K5HCl4 [I4/m, tetragonal] was studied in r²SCAN+rVV10, where its E_f equals -1.88 eV atom⁻¹.
L12 NbCo3 (NM calculation) was studied in r²SCAN, where its E_f equals 0.02 eV atom⁻¹. In the lab, NbCo3 (phase not stated) shows a formation enthalpy of -14.1 kcal/mol (298 K).
KCu2F6 [I41/amd] was studied in r²SCAN, where its E_f equals -2.09 eV atom⁻¹.
Within r²SCAN, CsAgNpS3 [Cmcm, orthorhombic] is found to have an E_f of -1.49 eV atom⁻¹.
Within r²SCAN+D4, Bi2Se2S [P3m1, trigonal] is found to have an E_f of -0.42 eV atom⁻¹.
NaPt3O6 [Cmmm, orthorhombic] was studied in r²SCAN, where its E_f equals -0.86 eV atom⁻¹.
Within r²SCAN+rVV10, LiPrZnSb2 [P21/m] is found to have an E_f of -0.80 eV atom⁻¹.
Within r²SCAN+rVV10, Hg2TeAt2 [P3, trigonal] is found to have an E_f of -0.12 eV atom⁻¹.
TmNi2Be3 [P6/mmm, hexagonal] was studied in GGA-PBE, where its E_f equals -0.37 eV atom⁻¹.
ThFeP2 [Cccm, orthorhombic] was studied in r²SCAN, where its E_f equals -0.93 eV atom⁻¹.
Within r²SCAN, CuFe2O4 (copper(II) ferrite) [R3m, rhombohedral] is found to have an E_f of -1.34 eV atom⁻¹. Measurements on CuFe2O4 (phase not stated) find a formation enthalpy of -231.35 kcal/mol (298 K).
Ni2Ta9S6 [P-62m, hexagonal] was studied in r²SCAN, where its E_f equals -0.84 eV atom⁻¹.
RbNiBr3 (rubidium nickel tribromide) [P63/mmc, hexagonal] was studied in r²SCAN+rVV10, where its E_f equals -1.21 eV atom⁻¹.
Within r²SCAN+rVV10, monoclinic sodium cobalt silicate is found to have an E_f of -2.21 eV atom⁻¹.
W2Cl7 [C2, monoclinic] was studied in r²SCAN+U+rVV10, where its E_f equals -0.94 eV atom⁻¹.
Mg2SiO4 [Fd-3m] was studied in GGA-PBE, where its E_f equals -2.73 eV atom⁻¹. Measurements on Mg2SiO4 (Fd-3m) find a formation enthalpy of -2130 kJ/mol (298.15 K).
CsTlWO4 [Pnma, orthorhombic] was studied in HSEsol, where its E_f equals -1.89 eV atom⁻¹.
Na2FeH5 [Cm, monoclinic] was studied in r²SCAN, where its E_f equals -0.13 eV atom⁻¹.
Within r²SCAN+D4, PH2F3 [Cmc21, orthorhombic] is found to have an E_f of -1.71 eV atom⁻¹.
Within r²SCAN, ordered Rb0.5Li0.5Au2 [Cmmm, orthorhombic] is found to have an E_f of -0.33 eV atom⁻¹.
Within r²SCAN+U, Fe3CrO6 [R3, rhombohedral] is found to have an E_f of -1.86 eV atom⁻¹.
TlOF (thallium(III) oxyfluoride) [P4/nmm, tetragonal] was studied in r²SCAN, where its E_f equals -1.28 eV atom⁻¹.
Within r²SCAN, ThPt2Ge2 [P21/c, monoclinic] (NM calculation) is found to have an E_f of -1.00 eV atom⁻¹.
RbAuS3 [C2/c] was studied in r²SCAN+rVV10, where its E_f equals -0.52 eV atom⁻¹.
Cu2O3 (dicopper trioxide) [R-3c, rhombohedral] was studied in r²SCAN+rVV10, where its E_f equals -0.61 eV atom⁻¹.
K2Cu2TiS4 [P42/mcm, tetragonal] was studied in HSEsol, where its E_f equals -1.22 eV atom⁻¹.
Within GGA-PBE, HfNbMo [P4122, tetragonal] is found to have an E_f of -0.09 eV atom⁻¹.
Sr2CuSbO6 [I4/m, tetragonal] was studied in r²SCAN, where its E_f equals -2.05 eV atom⁻¹.
CdFeF4 [I41/a, tetragonal] was studied in r²SCAN+U, where its E_f equals -2.48 eV atom⁻¹.
Within HSEsol, Ba(IO3)2 (barium iodate) [Pa-3, cubic] is found to have an E_f of -0.98 eV atom⁻¹. In the lab, Ba(IO3)2 (monoclinic, C2/c) shows a formation enthalpy of -1048 kJ/mol.
Gd3Pt2AuBi3 [P3m1, trigonal] was studied in r²SCAN, where its E_f equals -0.97 eV atom⁻¹.
GeH4 (germanium tetrahydride) [I4/mmm, tetragonal] was studied in r²SCAN+D4, where its E_f equals 0.37 eV atom⁻¹.